First-principles data

At the r2SCAN+U+rVV10 level, orthorhombic copper peroxide in Pbca shows a density of 5.51 g/cm³ and an energy above competing phases of 128 meV/atom.

At the DFT-HSE06 level, monoclinic Cd9Hg9S16Te4Zn2 in P2 shows a computed band gap of 0.99 eV.

At the r2SCAN+U, at the ground state's structure level, tetragonal Be2O7SiY2 in P-421m shows an estimated depth of Ce³⁺'s 5d level below the conduction band of 1.05 eV.

According to DFT-r2SCAN, tetragonal Ni3Y in I-42d has a density of 7.81 g/cm³, an energy above competing phases of 69 meV/atom, a cohesive energy of 4.80 eV/atom and a states at Fermi level of 0.82 per eV per atom.

At the DFT-r2SCAN level, tetragonal Hf8N9Sc2Sn2 in P4/mmm (remark: the magnetic order is undecided) shows a net moment of 0.03 μB per atom.

At the r2SCAN+rVV10 level, a (112)-oriented tetragonal BrF2In surface in I41/amd (remark: about 0.7 eV more on a face of like energy) shows a semilocal ionisation energy of 8.67 eV and a semilocal electron affinity of 5.39 eV.

At the r2SCAN+rVV10 level, monoclinic Br2ClPr in P21/m shows an energy of formation of -2.39 eV per atom.

According to DFT-r2SCAN, a (010)-oriented monoclinic Al2BaGe2N6Sr surface in Pc has a semilocal electron affinity of 0.83 eV and a semilocal ionisation energy of 4.19 eV.

According to DFT-r2SCAN, NiAs-type rhodium monotelluride has a net moment of 0.00 μB per atom.

At the DFT-r2SCAN level, monoclinic BBeCo47Si23 in Pm shows a density of 7.65 g/cm³, an energy above competing phases of 32 meV/atom, a cohesive energy of 5.01 eV/atom and a states at Fermi level of 0.47 per eV per atom.

At the DFT-r2SCAN level, monoclinic As4Ca2GeLi2Zn in C2/m shows an energy of formation of -0.84 eV per atom.

At the the study of adsorption in HSE06+D4 (starting from r2SCAN+rVV10's structures) level, the (20-1) surface of NaAgNi2V2O8 in P21/m shows an adsorption energy of CO by HSE06+D4 of -0.67 eV.

At the r2SCAN+rVV10 level, monoclinic As31GdSe32Te16 in Cm shows a volume of 26.3 Å³ per atom.

According to DFT-r2SCAN, trigonal Hf2O6Zr in P-31m has a bulk modulus of 209 GPa.

According to DFT-r2SCAN, tetragonal HgMnPd in I4mm has a net moment of 1.41 μB per atom.

At the r2SCAN+rVV10 level, trigonal potassium hexafluorogermanate shows an energy of formation of -3.05 eV per atom. Experimentally, it has a formation enthalpy of -2603 kJ/mol (at 298 K, by solution calorimetry).

According to r2SCAN+U, trigonal HgMnO6W in P312 has a net moment of 0.33 μB per atom.

At the DFT-r2SCAN level, tetragonal copper zinc silicon selenide in P-42m shows a computed band gap of 0.48 eV. As measured, Cu2ZnSiSe4 (wurtz-stannite, Pmn21) has a band gap of 2.2 eV (indirect, E parallel to c, extrapolated to 0 K).

According to DFT-r2SCAN, Zr12Sn2TcSiO32 in C2 has a bulk modulus of 188 GPa.

At the DFT-r2SCAN level, a (10-10)-oriented hexagonal BPt3 surface in P6322 shows a surface energy of 1.56 J/m².

At the DFT-r2SCAN level, monoclinic Cu3Ir8Li4Sb4Sc3Sn6Zr7 in Cm shows an energy of formation of -0.83 eV per atom.

At the DFT-r2SCAN level, tetragonal Li2Mg30O39Zn8 in P-4m2 shows a density of 4.19 g/cm³ and a cohesive energy of 4.87 eV/atom.

According to r2SCAN+rVV10, monoclinic Bi3NaO8 in C2/m has a bulk modulus of 106 GPa.

At the DFT-r2SCAN level, a (110)-oriented monoclinic BeSe2Zn surface in Pm shows a surface energy of 0.39 J/m².